DFT results

1. InCu2LaO5 (I4/mcm): r²SCAN formation energy per atom -1.8 eV per atom
2. Ga4Se3S (P3m1): r²SCAN+rVV10 K0 33 GPa
3. VO (C2/m): r²SCAN+U maximum magnetic moment on an individual atom 2.14 μB, Js 0.00 T, E(lowest non-FM order) − E(FM) -471 meV per magnetic atom
4. ZrCrSe3F (Pnma): r²SCAN+rVV10 V/N 21 Å³ per atom
5. MnCo3O8 (P-3m1): r²SCAN maximum magnetic moment on an individual atom 2.53 μB, Js 0.00 T, absolute spin polarisation at the Fermi level 100 %, E(lowest non-FM order) − E(FM) -41.4 meV per magnetic atom
6. ZnCO3·5H2O (P21/c): HSE06 calculated smallest direct gap 6.31 eV
7. HoBaLi3O4 (C2/m): r²SCAN (remark: 4f moments left out) net magnetic moment μ 0.0 Bohr magnetons per atom
8. LiBa4AlMo2O12 (Fd-3m): r²SCAN net magnetic moment μ 0.0 Bohr magnetons per atom
9. GeMoO5 (Pnma): r²SCAN+rVV10 ρ 4.32 g/cm^3, formation energy ΔEcp relative to the most competing phases 107 meV atom⁻¹, E_coh per atom 5.38 eV per atom
10. NbPdAgO4 (C2): r²SCAN ρ 6.80 g/cm^3, formation energy ΔEcp relative to the most competing phases 74 meV atom⁻¹, E_coh per atom 5.13 eV per atom
11. ZnFeP2 (P63/mmc): r²SCAN net magnetic moment μ 0.0 Bohr magnetons per atom
12. WTl2O6 (Pbcn): r²SCAN+rVV10 calculated bandgap energy 1.9 eV
13. TiHfS6 (P-1): r²SCAN+rVV10 ρ 4.45 g/cm^3, formation energy ΔEcp relative to the most competing phases 8 meV atom⁻¹, E_coh per atom 5.02 eV per atom
14. Ir2NiO6 (P321): r²SCAN formation energy per atom -0.9 eV per atom
15. Al3SrGe2 (C2/m): r²SCAN V/N 23 Å³ per atom
16. Ga7B3 (C2/m): r²SCAN net magnetic moment μ 0.0 Bohr magnetons per atom
17. Ga3CoV4Ti2 (R3m): r²SCAN V/N 14 Å³ per atom
18. Fe3CuO6 (Ia-3): r²SCAN+U ρ 5.29 g/cm^3, formation energy ΔEcp relative to the most competing phases 46 meV atom⁻¹
19. FeCuSe2 (P1): r²SCAN+rVV10 V/N 21 Å³ per atom; vs experiment: FeCuSe2 (P-42c): volume 21.12 Å³/atom (diffraction)
20. CoSrGe(110) surface (I41md): r²SCAN surface formation energy 0.8 J m-2
21. PbTcNa2 (P3m1): r²SCAN net magnetic moment μ 0.0 Bohr magnetons per atom
22. Co2Sc2Se5 (P-1): r²SCAN+rVV10 maximum magnetic moment on an individual atom 2.18 μB, Js 0.00 T
23. In2S3 (R3m): r²SCAN+rVV10 ρ 4.52 g/cm^3, E_coh per atom 3.65 eV per atom; vs experiment: In2S3 (I41/amd): density 4.63 g/cm³, cohesive energy 3.45 eV per atom (heats of formation)
24. PtCr6 (C2/m): r²SCAN formation energy per atom 0.2 eV per atom